{"formula": "ThPtGe3", "sg": "I4mm", "case": "(110) surface", "xc": "r²SCAN+rVV10", "work function [eV]": 4.31}
{"formula": "WSe2 (dopant: Nb, doping density: 10^20.52/cm³, growth: 1100 °C at anion share 0.8)", "xc": "VASP (PBEsol with hybrid band edges)", "log10 of the hole concentration in cm⁻³": 20.52, "acceptor ionization energy [eV]": 0.139, "dopant chemical potential relative to saturation [eV]": -0.166}
{"formula": "(CH3)2NH adsorbed on a Ge–Si dimer of the Si(100) surface under −3% strain", "xc": "Serenity (CCSD(T)-in-PBE projector embedding)", "non-dissociative binding energy [eV]": 1.48, "H-transfer activation energy E_a [eV]": 1.07, "E_bind (dissociative adsorption) [eV]": 2.25, "dissociation exothermicity [eV]": 0.778}
{"formula": "CsIrPtGe3", "sg": "#156", "case": "spin-paired calculation", "xc": "r²SCAN+rVV10", "ρ_calc [g/cm^3]": 9.05, "cohesive energy per atom [eV/atom]": 4.69, "electronic DOS g(E_F) [per eV per atom]": 0.36}
{"formula": "LaPt3S4", "sg": "Pmmm", "xc": "r²SCAN+rVV10", "volume per atom [Å3/atom]": 19.2}
{"formula": "Cs2BaW2O8", "sg": "#166", "xc": "PBEsol", "ρ_calc [g/cm^3]": 5.90}
{"formula": "MgPd2Ga2Sn", "sg": "R3m", "xc": "LDA", "E_form [eV/atom]": -0.51}
{"formula": "LaLuSe3", "sg": "#63", "case": "(021)-oriented surface", "xc": "r²SCAN+rVV10", "surface energy [J m⁻²]": 0.85}
{"formula": "YUAsTe2", "sg": "#63", "xc": "r2SCAN", "net magnetization [Bohr magnetons per atom]": 0.00}
{"formula": "SrBeS2", "sg": "#122", "xc": "r2SCAN", "volume per atom [Å3/atom]": 20.2}
{"formula": "LaBe3N3", "sg": "#223", "xc": "r2SCAN", "net magnetization [Bohr magnetons per atom]": 0.00}
{"formula": "ottemannite Sn2S3", "xc": "HSE06+D3", "volume per atom [Å3/atom]": 22.3, "observed": "volume 23.28 Å³/atom (diffraction)"}